Ca$_3$Ni$_8$Cd in #166
functional: r2SCAN meta-GGA
volume: 15.2 Å³ per atom

InSnF$_3$ in #161
functional: optB86b-vdW
volume: 19.6 Å³ per atom

SrCu5 in P6/mmm
functional: GGA-PBE
volume: 16.3 Å³ per atom
experiment: volume 16.21 Å³/atom (diffraction)

Cu3Au-type HfPt$_3$, ISPIN = 1
functional: r2SCAN meta-GGA
volume: 16.0 Å³ per atom
experiment: HfPt3 (P63/mmc): volume 15.83 Å³/atom (diffraction)

La$_2$Sn$_2$O$_7$ in #227
functional: DFT-LDA
volume: 13.6 Å³ per atom

PbSnP$_2$S$_6$ in #4
functional: HSE06+D3
volume: 21.9 Å³ per atom

ordered Sn$_{0.5}$Ge$_{0.5}$O in #4
functional: vdW-DF3-opt2
volume: 18.0 Å³ per atom

Ag$_3$Bi$_5$I$_{12}$ in #146
functional: r2SCAN meta-GGA
volume: 41.8 Å³ per atom

RbPbBr$_3$ in #148
functional: r2SCAN+rVV10
volume: 40.2 Å³ per atom

BaPbTi$_2$O$_6$ in #99
functional: r2SCAN meta-GGA
volume: 13.0 Å³ per atom

KPtH in #139
functional: r2SCAN+rVV10
volume: 19.2 Å³ per atom

Li$_6$SnGe$_2$O$_9$ in #5
functional: r2SCAN meta-GGA
volume: 8.9 Å³ per atom